Simulation summary

PdNiGeSi (Pmn21), -1% biaxial strain in the (100) plane by DFT-PBE → a 3.398 Å, unit-cell parameter b 5.670 Å, unit cell dimension c 5.986 Å, density ρ 7.656 g/cm³, mean nearest-neighbour distance 2.405 Å, minimum first-shell distance around Pd 2.449 Å
orthorhombic rubidium vanadium fluoride (RbVF5) (Pmc21) by PBE+U → a 5.770 Å, unit-cell parameter b 7.931 Å, unit cell dimension c 10.46 Å
orthorhombic zinc tin oxide (ZnSn2O5) (Cmcm) by DFT-PBE → a 3.992 Å, unit-cell parameter b 10.50 Å, unit cell dimension c 10.42 Å, density ρ 5.818 g/cm³, mean nearest-neighbour distance 2.036 Å
MnGeO3 (R3c), -3.6% biaxial strain in the (0001) plane by DFT-PBE → a 5.010 Å, unit cell dimension c 13.77 Å, density ρ 5.844 g/cm³, mean nearest-neighbour distance 1.915 Å, minimum first-shell distance around O 1.884 Å, longest O–X distance (X = first-shell neighbor) 2.262 Å [observed: unstrained MnGeO3 (orthopyroxene (enstatite type), Pbca): density 4.777 g/cm³ (X-ray lattice constants)]
monoclinic Sn2Hf2S7Se (Cm), (001) biaxial strain, ε = +1% by DFT-PBEsol → a 12.84 Å, unit-cell parameter b 7.323 Å, unit cell dimension c 7.288 Å, density ρ 5.296 g/cm³, mean nearest-neighbour distance 2.542 Å, minimum first-shell distance around Se 2.669 Å
rhombohedral MnBa2B2O6 (R-3m) by PBE+U → a 5.449 Å, unit cell dimension c 17.11 Å
rhombohedral Al3B2As3Sb2 (R3m), under 4 GPa by DFT-PBE → a 3.852 Å, unit cell dimension c 48.38 Å, density ρ 4.574 g/cm³, mean nearest-neighbour distance 2.313 Å, average distance from the As site to its first coordination shell 2.338 Å
orthorhombic rhenium bismuth oxide (ReBiO4) (Cmcm), -1% uniaxial strain parallel to [001] by DFT (LDA) → a 3.838 Å, unit-cell parameter b 15.01 Å, unit cell dimension c 5.412 Å, density ρ 9.780 g/cm³, mean nearest-neighbour distance 1.986 Å, minimum first-shell distance around Re 1.858 Å [observed: ReBiO4 (Cmcm): a = 3.839, b = 14.914, c = 5.534 Å (diffraction, on the paper's own axes)]
tetragonal intermetallic CoNi2Sn6 (I4/mmm), (001) biaxial strain, ε = -1.6% by DFT-PBEsol → a 4.290 Å, unit cell dimension c 18.76 Å, density ρ 8.550 g/cm³, mean nearest-neighbour distance 2.644 Å, minimum first-shell distance around Sn 2.639 Å, longest Sn–X distance (X = first-shell neighbor) 3.152 Å
Cr2S3O9 (P63/m) by PBE+U → a 7.856 Å, unit cell dimension c 7.344 Å
ZrWMo2N4 (P-3m1) by DFT-PBE → a 2.905 Å, unit cell dimension c 11.61 Å, density ρ 10.23 g/cm³, mean nearest-neighbour distance 2.187 Å, minimum first-shell distance around N 2.161 Å, longest N–X distance (X = first-shell neighbor) 2.308 Å
tetragonal lanthanum manganese iron silicide (La4Mn3FeSi4) (I-42m) by DFT-PBEsol → a 5.754 Å, unit cell dimension c 14.22 Å, density ρ 6.266 g/cm³, mean nearest-neighbour distance 2.571 Å
orthorhombic ordered Ga0.75Al0.25Sb (Pmm2) by DFT (LDA) → a 4.298 Å, unit-cell parameter b 8.604 Å, unit cell dimension c 6.066 Å, density ρ 5.354 g/cm³, mean nearest-neighbour distance 2.627 Å
monoclinic GeSi2N4 (P21/m), (001) biaxial strain, ε = -3% by DFT-PBEsol → a 7.533 Å, unit-cell parameter b 2.886 Å, unit cell dimension c 7.893 Å, density ρ 4.067 g/cm³, mean nearest-neighbour distance 1.737 Å, minimum first-shell distance around Si 1.722 Å
La2NiTi3O10 (I-4m2) by DFT-PBEsol → a 3.787 Å, unit cell dimension c 25.80 Å, density ρ 5.747 g/cm³, mean nearest-neighbour distance 1.972 Å, minimum first-shell distance around O 1.820 Å, longest O–X distance (X = first-shell neighbor) 1.950 Å
orthorhombic silver copper chromium oxide (AgCuCrO3) (Pnna) by PBE+U → a 5.553 Å, unit-cell parameter b 5.951 Å, unit cell dimension c 8.451 Å